Simulation summary

Within GW (G0W0@LDA), rock-salt MgSe (space group Fm-3m) (-3% biaxial strain in the (001) plane) is found to have a calculated direct band gap of 3.728 eV. In experiments on unstrained MgSe (zincblende, F-43m), the band gap is 4.0 eV.
Within PET-OMat-S (machine-learned potential), the Ru-Ir-Ni compound Ru3IrNi2 (space group P3m1) is found to have a bulk modulus B of 261 GPa.
Within LDA, the scandium aluminum nitride Sc2AlN3 (space group P-3m1) (-1.5% (0001) biaxial strain) is found to have a volume per atom of 9.8 Å³/atom.
BaAu (space group P63/mmc) was studied in r²SCAN, where its DOS within ~0.4 eV of EF equals 0.703 states/eV per atom and its highest zone-center phonon frequency of the computed cell equals 106.5 cm-1.
Within r²SCAN, α-ZnP2 (space group P43212) (+3% biaxial strain in the (001) plane) is found to have a total (electronic + ionic) dielectric constant of 10.3. Experimentally, unstrained ZnP2 (P21/c) has a static permittivity of 10.1 (along b).
the vanadium tungsten molybdenum silicide VW2MoSi8 (space group Pmmm) was studied in HSE, where its DOS within ~0.4 eV of EF equals 0.211 states/eV per atom.
ordered MgS0.8Te0.2 (space group I-4m2) was studied in HSE, where its lowest q = 0 optical phonon frequency ν_opt (minus sign if imaginary) equals 53.61 cm-1.
Ti2HfS2Se4 (space group P3m1) was studied in LDA (remark: doubtful: it includes the strain energy of another functional's geometry), where its formation enthalpy equals -1.37 eV per atom.
Within GGA-PBEsol, the lanthanum ruthenium antimonide La3RuSb (space group Pm-3m) (remark: without LO-TO splitting) is found to have a highest Γ-point phonon frequency of 135 cm-1.
Within LDA, the Ba-Pt-Cu compound BaPt3Cu2 (space group P6/mmm) is found to have a volume per atom of 17.2 Å³/atom.
the barium zirconium nitride BaZrN2 (space group P4/nmm) (under 16 GPa pressure) was studied in GGA-PBEsol, where its volume per atom equals 15.8 Å³/atom.
Within LDA, BaSeWO6 (space group P3) (remark: doubtful) is found to have a direction-averaged hole mass mh (harmonic mean) of 3.666 m_e.
InGaPBi (space group P3m1) was studied in PET-OMAD-S (machine-learned potential), where its lowest q = 0 optical phonon frequency ν_opt (minus sign if imaginary) equals 32.06 cm-1.
the barium lanthanum tantalum sulfide Ba2LaTaS6 (space group R-3) was studied in HSE, where its electron effective mass equals 0.45 m_e.
Within MACE-MPA-0 (machine-learned potential), the titanium aluminum oxide Ti2AlO (space group P6_3/mmc) (remark: without LO-TO splitting) is found to have a highest Γ-point phonon frequency of 412 cm-1.
Within rigid-ion Morse (force field), CaAl2O4 (space group P21/m) (+1.6% biaxial strain in the (001) plane) is found to have a strain energy Es of 6.184 meV/atom and an average in-plane stress (tensile positive) of 5.934 GPa.
tetragonal MoBaO4 was studied in r²SCAN, where its highest zone-center phonon frequency of the computed cell equals 907.6 cm-1.
GaPOS3 (space group P1) (+1.2% axial strain in the [001] direction) was studied in DD-r2SCANH, where its calculated direct band gap equals 5.069 eV.
Within GGA-PBEsol, the Mo-Fe-Rh compound MoFe2Rh (space group I4/mmm) is found to have a longitudinal wave speed cL in a polycrystal of 5.544 km s⁻¹, a polycrystalline shear wave velocity of 3.598 km s⁻¹ and a Debye temperature (elastic) of 510.3 K.
wurtzite BeO (+1% axial strain in the [1-100] direction) was studied in evGW0@r2SCAN, where its calculated energy band gap equals 11.12 eV. When unstrained BeO (wurtzite, P63mc) is measured, the band gap is 10.6 eV.
Within optB88-vdW, Mo3S5Te (space group P3m1) is found to have a volume per atom of 19.4 Å³/atom.
Sr4GeTe5 (space group I4/mmm) was studied in PET-OMat-S (machine-learned potential), where its Hill shear modulus equals 19.81 GPa, its modulus of elasticity (Hill average) equals 49.48 GPa, its C11 equals 58.04 GPa, its C12 equals 29.49 GPa, its C13 equals 10.43 GPa and its C33 equals 78.51 GPa.
Within rev-vdW-DF2, NiAlGe (space group F-43m) (+2.4% uniaxial strain along [110]) (remark: without LO-TO splitting) is found to have a highest Γ-point phonon frequency of 269 cm-1.
the lead cadmium selenide Pb6CdSe7 (space group I4/mmm) (-1% (110) biaxial strain) was studied in MACE-MPA-0 (machine-learned potential), where its volume per atom equals 28.9 Å³/atom.
Within HSE, LaAlCl6 (space group Fm-3m) is found to have a calculated energy band gap of 5.16 eV.
CdBeSr4P2As2 (space group Pm) was studied in r²SCAN, where its lowest q = 0 optical phonon frequency ν_opt (minus sign if imaginary) equals 43.49 cm-1.
Within PET-OMat-S (machine-learned potential), the Pt-Ag-Sn compound PtAg4Sn (space group C2/m) (remark: without LO-TO splitting) is found to have a highest Γ-point phonon frequency of 166 cm-1.
Within PET-OMat-S (machine-learned potential), the Mn-Bi compound Mn2Bi (space group P4/nmm) (remark: not the ground state; without LO-TO splitting) is found to have a highest Γ-point phonon frequency of 201 cm-1.
Within HSE, FrCs3I4 (space group Cmmm) is found to have a calculated energy band gap of 4.75 eV.
GaLiSi2O6 (space group C222) was studied in SCAN+rVV10 (remark: doubtful: it includes the strain energy of another functional's geometry), where its formation enthalpy equals -2.77 eV per atom.
the lutetium aluminum oxide LuAlO3 (space group R32) was studied in optB88-vdW, where its calculated direct band gap equals 4.438 eV.
Within r²SCAN, In4GaP2As3 (space group Imm2) is found to have a volume per atom of 26.2 Å³/atom.